First-principles data

We ran r2SCAN on CdS2O7 (C2) and found that its shear modulus is 19 GPa and its Young's modulus E is 51 GPa. When Ca2Ni2B (C2/c, monoclinic) is calculated with r2SCAN, the calculated density is 4.09 g/cm³, the cohesive energy Ec is 4.04 eV atom⁻¹ and the density of states at the Fermi level is 0.239 per eV per atom. When Sr(NO2)2 (P1, triclinic) is calculated with r2SCAN, the calculated density is 2.82 g/cm³, the decomposition energy (negative if stable) is 142 meV atom⁻¹ and the cohesive energy Ec is 4.35 eV atom⁻¹. When Sr(NO2)2 (phase not stated) is measured, the density is 2.8 g/cm³ (298 K). When Co5Be2B (I4/mmm, tetragonal) is calculated with r2SCAN, the calculated density is 7.54 g/cm³, the cohesive energy Ec is 4.69 eV atom⁻¹ and the density of states at the Fermi level is 0.30 per eV per atom. When OsV2O6 (P-421m) is calculated with r2SCAN, the largest local moment is 1.01 Bohr magnetons, the volume magnetization μ0M is 0.26 T, the magnitude of the spin polarization at the Fermi level is 79 % and the energetic preference for ferromagnetism over the lowest-lying alternative ordering is -75 meV per magnetic atom. We ran PET-OMat, harmonic (on a structure that the potential relaxed and DFT didn't) on Ba4Fe3O7 (Immm, orthorhombic) (element: Fe) and found that its MLIP-predicted lowest ω_opt(Γ) (< 0 if imaginary) is 49 cm^-1, its ML-potential frequency of the top Gamma-point phonon excluding the LO shift is 473 cm^-1, its phonon ω_min over cell-doubling q (ML potential, < 0 if imaginary) is 25 cm^-1, its frequency of the most unstable phonon mode with a machine-learned interatomic potential (negative, or 0 if all modes are stable) is 0 cm^-1, its highest phonon wavenumber calculated with a machine-learning force field is 500 cm^-1 and its average phonon frequency from a machine-learning interatomic potential is 217 cm^-1. We ran r2SCAN+rVV10 on BaGe2S5 (C2, monoclinic) and found that its net magnetic moment μ is 0.00 μB/atom. We ran r2SCAN on Cs2BaEuCl6 (Fm-3m, cubic) and found that its net magnetic moment μ is 0.70 μB/atom. We ran HSE06 on PbCdOCl2 (C2/m, monoclinic) and found that its cell volume per atom is 22.7 Å3/atom. We ran r2SCAN+rVV10 on NaNi2CoO6 (C2/m, monoclinic) and found that its calculated density is 5.04 g/cm³, its decomposition energy (negative if stable) is 20 meV atom⁻¹ and its cohesive energy Ec is 4.55 eV atom⁻¹. We ran PBE on K3SbSe4 (Cmc21) and found that its calculated density is 3.37 g/cm³, its decomposition energy (negative if stable) is -9 meV atom⁻¹ and its cohesive energy Ec is 2.84 eV atom⁻¹. When Mg3AlBN4 (P2/m, monoclinic) is calculated with r2SCAN, the calculated density is 2.62 g/cm³, the decomposition energy (negative if stable) is 9 meV atom⁻¹ and the cohesive energy Ec is 4.96 eV atom⁻¹. Experiment gives Mg3AlBN4 (rhombohedral) a density of 2.53 g/cm³ (directly measured density). When LiB6S3 (C2/m) is calculated with PBE, the cell volume per atom is 11.6 Å3/atom. When KP2O5F (P1, triclinic) is calculated with r2SCAN, the formation energy from the elements is -2.40 eV atom⁻¹. When Ni(NH3)2Cl2 (Cm) is calculated with r2SCAN+rVV10, the net magnetic moment μ is 0.00 μB/atom. We ran r2SCAN on Mg2FeH5 (I4/mmm) and found that its calculated density is 2.92 g/cm³, its decomposition energy (negative if stable) is 24 meV atom⁻¹ and its cohesive energy Ec is 2.75 eV atom⁻¹. We ran PBE on D019 WCo3 and found that its compression modulus is 281 GPa. We ran r2SCAN on LiAlSi2O6 (C2, monoclinic) and found that its calculated density is 2.43 g/cm³, its decomposition energy (negative if stable) is 8 meV atom⁻¹ and its cohesive energy Ec is 6.18 eV atom⁻¹. Experimentally, it has a density of 3.18 g/cm³ (spodumene). When KBaMg3As3 (P3m1, trigonal) is calculated with r2SCAN+rVV10, the cell volume per atom is 28.1 Å3/atom. We ran PBE on rock-salt BaSe and found that its net magnetic moment μ is 0.00 μB/atom. When HfCoGa (Pnma, orthorhombic) is calculated with PBE, the shear modulus is 41.1 GPa and the Young's modulus E is 113 GPa. We ran PBE on antifluorite Be2C and found that its compression modulus is 202 GPa. We ran PBE on Heusler CeCu2In and found that its formation energy from the elements is -0.25 eV atom⁻¹. When YZrS2 (P4/mmm) is calculated with r2SCAN, the shear modulus is 50 GPa and the Young's modulus E is 131 GPa. When tetragonal SrMoO4 is calculated with r2SCAN, the calculated density is 4.69 g/cm³ and the cohesive energy Ec is 5.90 eV atom⁻¹. Experiment gives SrMoO4 (I41/a) a density of 4.662 g/cm³ (scheelite). We ran r2SCAN+rVV10 on Na3GdCl6 (R-3, rhombohedral) and found that its calculated density is 2.78 g/cm³, its decomposition energy (negative if stable) is 29 meV atom⁻¹ and its cohesive energy Ec is 3.89 eV atom⁻¹. We ran r2SCAN on 2H-CuScO2 and found that its shear modulus is 49 GPa and its Young's modulus E is 133 GPa. When C (Fd-3m) is calculated with r2SCAN+D3, the cell volume per atom is 5.6 Å3/atom. Measurements on C (Fd-3m) find a volume of 5.67 Å³/atom (diffraction). We ran r2SCAN+rVV10 on KTh2SbSe3 (Cc, monoclinic) and found that its formation energy from the elements is -1.62 eV atom⁻¹. We ran r2SCAN on Ca4Ta2O9 (C2, monoclinic) (non-spin-polarized) and found that its cell volume per atom is 12.8 Å3/atom. We ran r2SCAN on HfMnH7 (R3m, rhombohedral) and found that its cell volume per atom is 6.8 Å3/atom. When NaCl-type BaO is calculated with G0W0 with the Bethe-Salpeter equation (from r2SCAN), the calculated optical bandgap at the G0W0/BSE level is 3.50 eV, the energy of the lowest-lying direct excitonic state at the G₀W₀+BSE level is 3.50 eV and the calculated exciton binding energy included in the optical gap is 0.34 eV. Measurements on BaO (Fm-3m) find a band gap of 3.8 eV (cubic, 300 K).